First-principles data

DFT (r2SCAN) predicts that Ti₂SrH₆ (P1̄, triclinic) has a largest local moment of 0.36 μ_B, a magnetisation μ0M of 0.00 T, an abs((N_↑ − N_↓)/(N_↑ + N_↓)) at EF of 0.00 % and an energy by which FM order is favored over the best competing order of -16 meV per magnetic atom.
DFT (r2SCAN) gives NiGa2ZrN4 (Cm) (remark: the magnetic order is undecided) a largest local moment of 1.45 μ_B and a magnetisation μ0M of 0.25 T.
r²SCAN+U+rVV10 predicts that iron(III) tantalate (P2/c, monoclinic) has a largest local moment of 3.94 μ_B, a magnetisation μ0M of 0.00 T and an energy by which FM order is favored over the best competing order of -37 meV per magnetic atom. Experiment gives FeTaO4 (P42/mnm) an ordered moment of 2.96 μB (for Fe, 77 K).
r²SCAN+U predicts that MoMn₂O₆ (P4₂/mnm, tetragonal) has a largest local moment of 3.21 μ_B, a magnetisation μ0M of 1.00 T, an abs((N_↑ − N_↓)/(N_↑ + N_↓)) at EF of 100 % and an energy by which FM order is favored over the best competing order of 34.9 meV per magnetic atom.
DFT (r2SCAN) gives CrNiSi2 (P-3m1) a largest local moment of 1.30 μ_B, a magnetisation μ0M of 0.00 T, an abs((N_↑ − N_↓)/(N_↑ + N_↓)) at EF of 0.00 % and an energy by which FM order is favored over the best competing order of -35 meV per magnetic atom.
r²SCAN+U+rVV10 predicts that TiBiO₃ (P4mm, tetragonal) has a largest local moment of 0.56 μ_B, a magnetisation μ0M of 0.16 T, an abs((N_↑ − N_↓)/(N_↑ + N_↓)) at EF of 74 % and an energy by which FM order is favored over the best competing order of 4 meV per magnetic atom.
DFT (r2SCAN) gives RhCo₄Fe₃ (P4/mbm, tetragonal) a largest local moment of 3.14 μ_B, a magnetisation μ0M of 2.16 T, an abs((N_↑ − N_↓)/(N_↑ + N_↓)) at EF of 58 % and an energy by which FM order is favored over the best competing order of 118 meV per magnetic atom.
r²SCAN+U+rVV10 predicts that CuCrO2 (R-3m) has a largest local moment of 2.42 μ_B, a magnetisation μ0M of 0.00 T and an energy by which FM order is favored over the best competing order of -10 meV per magnetic atom. As measured, it has an ordered moment of 2.8 μB (for Cr, give or take 0.2, the largest moment of an elliptical helix, at 5 K, by neutron diffraction, on a single crystal).
DFT (r2SCAN) predicts that CoMnFeCrN4 (P4/nmm) has a largest local moment of 3.35 μ_B, a magnetisation μ0M of 0.68 T, an abs((N_↑ − N_↓)/(N_↑ + N_↓)) at EF of 11 % and an energy by which FM order is favored over the best competing order of -84 meV per magnetic atom.
DFT (r2SCAN) predicts that FeRuP (Pnma) has a largest local moment of 2.99 μ_B, a magnetisation μ0M of 0.90 T, an abs((N_↑ − N_↓)/(N_↑ + N_↓)) at EF of 39 % and an energy by which FM order is favored over the best competing order of 59.9 meV per magnetic atom.
DFT (r2SCAN) predicts that CoFe₃N (Pm3̄m, cubic) has a largest local moment of 2.54 μ_B, a magnetisation μ0M of 2.16 T, an abs((N_↑ − N_↓)/(N_↑ + N_↓)) at EF of 83 % and an energy by which FM order is favored over the best competing order of 94 meV per magnetic atom.
DFT (r2SCAN) gives W2CrCu3 (P1) a largest local moment of 3.03 μ_B, a magnetisation μ0M of 0.04 T and an abs((N_↑ − N_↓)/(N_↑ + N_↓)) at EF of 3 %.
DFT (r2SCAN) gives YTh3Cr8Al6C6 (Cm) a largest local moment of 1.86 μ_B, a magnetisation μ0M of 0.00 T, an abs((N_↑ − N_↓)/(N_↑ + N_↓)) at EF of 10 % and an energy by which FM order is favored over the best competing order of -128 meV per magnetic atom.
r²SCAN+U+rVV10 gives NbNiF₈ (P1, triclinic) (remark: the magnetic order is undecided) a largest local moment of 1.68 μ_B, a magnetisation μ0M of 0.09 T and an energy by which FM order is favored over the best competing order of 0.0 meV per magnetic atom.
DFT (r2SCAN) gives CrFeMnLaN₄ (P1, triclinic) (remark: the magnetic order is undecided) a largest local moment of 3.24 μ_B, a magnetisation μ0M of 0.08 T and an abs((N_↑ − N_↓)/(N_↑ + N_↓)) at EF of 19 %.
r²SCAN+U predicts that Mn₂Ni₁₀Li₃O₁₆ (P222₁, orthorhombic) has a largest local moment of 2.71 μ_B, a magnetisation μ0M of 0.00 T and an energy by which FM order is favored over the best competing order of -61 meV per magnetic atom.
r²SCAN+U gives TiCrCuO₄ (C2/m, monoclinic) (remark: the magnetic order is undecided) a largest local moment of 2.43 μ_B, a magnetisation μ0M of 0.39 T and an energy by which FM order is favored over the best competing order of 0.0 meV per magnetic atom.
DFT (r2SCAN) predicts that Ni₂Cu₂KS₃ (Pmm2, orthorhombic) (remark: the magnetic order is undecided) has a largest local moment of 0.92 μ_B, a magnetisation μ0M of 0.21 T and an abs((N_↑ − N_↓)/(N_↑ + N_↓)) at EF of 24 %.
r²SCAN+rVV10 predicts that Y2Co2Se5 (P-4m2) has a largest local moment of 2.26 μ_B, a magnetisation μ0M of 0.00 T, an abs((N_↑ − N_↓)/(N_↑ + N_↓)) at EF of 0.00 % and an energy by which FM order is favored over the best competing order of -193 meV per magnetic atom.
DFT (r2SCAN) predicts that Ga₄CrV₇N₄ (P3̄m1, trigonal) has a largest local moment of 2.31 μ_B, a magnetisation μ0M of 0.00 T, an abs((N_↑ − N_↓)/(N_↑ + N_↓)) at EF of 0.00 % and an energy by which FM order is favored over the best competing order of -15 meV per magnetic atom.
DFT (r2SCAN) gives MgSc₅Si (C2/m, monoclinic) (remark: the magnetic order is undecided) a largest local moment of 0.51 μ_B, a magnetisation μ0M of 0.00 T and an abs((N_↑ − N_↓)/(N_↑ + N_↓)) at EF of 0.00 %.
DFT (r2SCAN) predicts that Mn₃BaSe₄ (Cmcm, orthorhombic) has a largest local moment of 4.43 μ_B, a magnetisation μ0M of 0.00 T and an energy by which FM order is favored over the best competing order of -88 meV per magnetic atom.
DFT (r2SCAN) gives NbSr (P3̄m1, trigonal) (remark: the magnetic order is undecided) a largest local moment of 0.23 μ_B, a magnetisation μ0M of 0.00 T, an abs((N_↑ − N_↓)/(N_↑ + N_↓)) at EF of 0.00 % and an energy by which FM order is favored over the best competing order of -2 meV per magnetic atom.
DFT (r2SCAN) predicts that RuPtCu₂O₅ (P2/m, monoclinic) (remark: the magnetic order is undecided) has a largest local moment of 0.79 μ_B, a magnetisation μ0M of 0.01 T and an abs((N_↑ − N_↓)/(N_↑ + N_↓)) at EF of 3 %.
DFT (r2SCAN) predicts that Al₄Ir₃Mn₄ (I4mm, tetragonal) (remark: the magnetic order is undecided) has a largest local moment of 3.73 μ_B, a magnetisation μ0M of 0.00 T, an abs((N_↑ − N_↓)/(N_↑ + N_↓)) at EF of 0.00 % and an energy by which FM order is favored over the best competing order of -187.2 meV per magnetic atom.
DFT (r2SCAN) gives Li3FeN2 (Ibam) a largest local moment of 2.97 μ_B, a magnetisation μ0M of 0.00 T and an energy by which FM order is favored over the best competing order of -747.4 meV per magnetic atom.
r²SCANh predicts that MnLiAs (P4/nmm, tetragonal) has a largest local moment of 4.07 μ_B and a magnetisation μ0M of 0.00 T. Experiment gives MnLiAs (P4/nmm) an ordered moment of 3.72 μB (for Mn, at 1.6 K, by neutron diffraction, on a powder).
r²SCAN+U gives FeZnO₂ (Cm, monoclinic) a largest local moment of 3.28 μ_B, a magnetisation μ0M of 0.00 T and an energy by which FM order is favored over the best competing order of -71 meV per magnetic atom.
r²SCAN+U predicts that ReTi₂O₆ (P2₁/c, monoclinic) has a largest local moment of 1.24 μ_B, a magnetisation μ0M of 0.00 T and an energy by which FM order is favored over the best competing order of -137.9 meV per magnetic atom.
r²SCAN+U gives Fe₂NiFr₃O₆ (P3̄, trigonal) a largest local moment of 3.63 μ_B, a magnetisation μ0M of 0.00 T and an energy by which FM order is favored over the best competing order of -392 meV per magnetic atom.
hybrid DFT (HSE06) predicts that AlVO3 (R32) has a largest local moment of 1.50 μ_B, a magnetisation μ0M of 0.00 T and an energy by which FM order is favored over the best competing order of -4 meV per magnetic atom.
r²SCAN+U predicts that Cu4VO4 (C2/m) (remark: the magnetic order is undecided) has a largest local moment of 1.61 μ_B, a magnetisation μ0M of 0.21 T, an abs((N_↑ − N_↓)/(N_↑ + N_↓)) at EF of 1 % and an energy by which FM order is favored over the best competing order of 0.0 meV per magnetic atom.